First-principles data

rhombohedral V2WMo2 (space group R-3m, No. 166), (0001) surface plane, 13.3 Å film / GGA-PBEsol / electronic density of states near the Fermi level (within about 0.2 eV): 0.729 states/eV per atom
LaPt4Ag (space group F-43m) / LDA / electronic density of states near the Fermi level (within about 0.4 eV): 0.565 states/eV per atom
La3Al4Ge2 (space group C2/m), (010) surface, 8.6 Å film / HSE / calculated Eg: 0.00 eV
hexagonal BaMg6Zn4 (space group P-6m2, No. 187), neutral native Ba interstitial (Ba_i), 33-atom cell, from the pure elements / r²SCAN / formation energy: 2.39 eV
tetragonal Nb14WZn (space group P4/mmm, No. 123) / BEEF-vdW / electronic density of states near the Fermi level (within about 0.4 eV): 1.096 states/eV per atom
trigonal Pb2SnSSe2 (space group P-3m1, No. 164), (11-20) surface plane, 8.5 Å film / r²SCAN / valence band maximum below the vacuum level: 4.48 eV
hexagonal Rh3Sn (space group P63/mmc, No. 194), neutral Rh on the Sn site (Rh_Sn), 24-atom cell / SOGGA / electronic density of states near the Fermi level (within about 0.4 eV): 1.069 states/eV per atom
monoclinic MgZn3W4O16 (space group P2, No. 3), neutral O vacancy (V_O) (site 1 of 8), 24-atom cell / GGA-PBEsol (remark: doubtful: the moment doesn't fit the electron count, so bands are partly filled on this k-mesh) / net spin magnetisation per cell: 1.876 μ_B / highest spin magnetic moment among all atomic sites: 0.482 μ_B
CuMoO4-III (space group P-1), Ti substituting for Cu, 1 in 4 / HSE (remark: not the ground state; doubtful) / calculated widest gap in the density of states around EF: 0.950 eV
orthorhombic BaYNO (space group Pca21, No. 29), (100) surface plane, 7.1 Å film / HSE / average distance from each atom to its closest neighbor: 2.253 angstrom / film thickness measured between the outermost atomic centers: 5.014 angstrom / smallest interatomic separation: 2.115 angstrom
monoclinic Hf3Zr3Ga2O2 (space group Cm, No. 8) / r²SCAN / electronic density of states near the Fermi level (within about 0.4 eV): 0.496 states/eV per atom / energy relative to the composition-weighted average of Zr3GaO and Hf3GaO in their Cmcm forms: 3.868 meV atom⁻¹
orthorhombic MoSi3C4 (space group Pmm2, No. 25) / r2SCAN+SOC / electronic density of states near the Fermi level (within about 0.4 eV): 0.268 states/eV per atom
CuSn2, (001) film, about 12 Å thick, with Sb for the outermost Sn / HSE12 / calculated Eg: 0.00 eV
Ruddlesden-Popper Rb3Cd2Cl7, (001) surface plane, 13.1 Å film / HISS+SOC / valence band maximum below the vacuum level: 7.30 eV
trigonal Hf6In2N (space group P-3m1, No. 164) / OFR2 (remark: doubtful: it includes the strain energy of another functional's geometry) / heat of formation: -0.58 eV atom⁻¹
tetragonal UIrSi3 (space group I4mm, No. 107), neutral Si on the Ir site (Si_Ir), 25-atom cell, from the pure elements / HSE (remark: doubtful: it includes the strain energy of another functional's geometry) / formation energy: 5.17 eV
tetragonal Na2CrO4 (space group I-42m, No. 121) / PET-OMat-S (machine-learned potential) / atomic volume: 18.2 A^3/atom [measured: Na2CrO4 (Cmcm): volume 13.84 Å³/atom (diffraction)]
tetragonal Au12Ag3Cu (space group P4/mmm, No. 123), neutral Au vacancy (V_Au) (site 3 of 5), 32-atom cell, from the pure elements / SOGGA11 (remark: doubtful: it includes the strain energy of another functional's geometry) / formation energy: 0.75 eV
tetragonal HfTiMnRh (space group P4mm, No. 99) / PBEsol+DMFT / max. long-lived d moment (PM state): 0.111 μ_B / largest equal-time local magnetic moment of any d shell: 1.793 μ_B / quasiparticle mass renormalization: 1.153
CaCuIn (space group P31m), neutral Cu-on-In antisite, 27-atom cell / optB88-vdW / electronic density of states near the Fermi level (within about 0.4 eV): 0.564 states/eV per atom
Sc6ZnAl5 (space group Cmmm), (010) surface, 21.2 Å film / SG4 (remark: doubtful: it includes the strain energy of another functional's geometry) / surface energy per unit area: 1.52 J/m^2
InCrS3, 2D sheet / LDA / valence band maximum below the vacuum level: 6.12 eV
K2ZrF6 (space group C2/c), Cl substituting for F (5-fold site), 1 in 24 / HSE / calculated widest gap in the density of states around EF: 6.627 eV / calculated energy of the lowest unoccupied state relative to the highest occupied state: 6.627 eV
tetragonal WRh6Sn (space group P4/mmm, No. 123), neutral W vacancy (V_W), 32-atom cell / HSE / electronic density of states near the Fermi level (within about 0.4 eV): 0.533 states/eV per atom
orthorhombic SrAg5Al7 (space group Imm2, No. 44) / PET-MAD-S 1.6 (machine-learned potential) / Voigt–Reuss–Hill shear modulus: 40.39 GPa / VRH Young's modulus: 103.9 GPa / Poisson's ratio (Voigt–Reuss–Hill average): 0.287
A15 Mo3Sn (space group Pm-3n), Cr substituting for Mo, 1 in 24 / MACE-MPA-0 (machine-learned potential) / substitutional energy: 0.31 eV
cubic BP, B-site Pt (Pt_B), 1 in 27 / HSE (remark: doubtful) / calculated widest gap in the density of states around EF: 0.440 eV / net spin magnetisation per cell: 0.250 μ_B / highest spin magnetic moment among all atomic sites: 0.068 μ_B [measured: undoped BP (F-43m): band gap 2.0 eV (300 K)]
Ta3TiC4, (11-20)-oriented film, about 8 Å thick ({110} on the underlying cubic axes), with Nb for the outermost Ta / GGA-PBEsol / average distance from each atom to its closest neighbor: 2.116 angstrom / out-of-plane distance between the outermost atoms: 6.284 angstrom / minimum distance d_min from a substitution site to any atom in the rest of the slab: 2.076 angstrom
orthorhombic K2TaNbO6 (space group Imm2, No. 44) / optB88-vdW / atomic volume: 13.0 A^3/atom
orthorhombic Ga2O3 (space group Pbcn, No. 60), (010) surface plane, 10.0 Å film / r²SCAN / electron affinity χ: 5.34 eV [measured: Ga2O3 (C2/m): electron affinity 4 eV]
Ca5ZnO6 (space group C2/m) / GGA-PBEsol / me*: 0.40 m_e
Ge4SeSTe2, sheet / GGA-PBEsol (remark: doubtful) / valence band maximum below the vacuum level: 4.22 eV